Computed values

Compound & Space group & Theory & net magnetization [μ_B/atom] & experiment \\
\hline
CoPd & R-3m, rhombohedral & rSCAN & 1.13 & CoPd (Fm-3m): saturation moment per atom = 1.16 μB (extrapolated to 0 K and infinite field, magnetic induction) \\
Mn$_{4}$Ni$_{3}$O$_{12}$Pb & R-3, rhombohedral & r2SCAN meta-GGA & 0.90 & - \\
In$_{2}$MnPbTe$_{4}$ & I-42m, tetragonal & HSE03 & 0.00 & - \\
Mn4Co11Si5 & R-3m & DFT (PBE) & 1.19 & - \\
CoGa$_{3}$MgO$_{7}$ & Cmme, orthorhombic & r2SCAN meta-GGA & 0.00 & - \\
Cr$_{4}$Fe$_{4}$Mn$_{4}$Y & I4/mmm, tetragonal & DFT (PBE) & 0.32 & - \\
ordered Mn$_{3}$Sn$_{0.5}$Ge$_{0.5}$C & P4/mmm, tetragonal & DFT-LDA & 0.60 & Mn3Sn0.5Ge0.5C (alloy, Pm-3m): saturation moment per atom = 0.144 μB (1.8 K, isothermal magnetization M(H)) \\
S$_{2}$Se$_{2}$VW & P3m1, trigonal & PBE+D3(BJ) & 0.14 & - \\
η-CCo$_{2}$W$_{4}$ & - & DFT (PBE) & 0.00 & - \\
Hf2TiCrN4 & P2/m & DFT (PBE) & 0.13 & - \\
NaS$_{2}$V & C2/m, monoclinic & DFT (PBE) & 0.00 & - \\
MnNaO$_{2}$ & P-1, triclinic & SCAN & 0.00 & - \\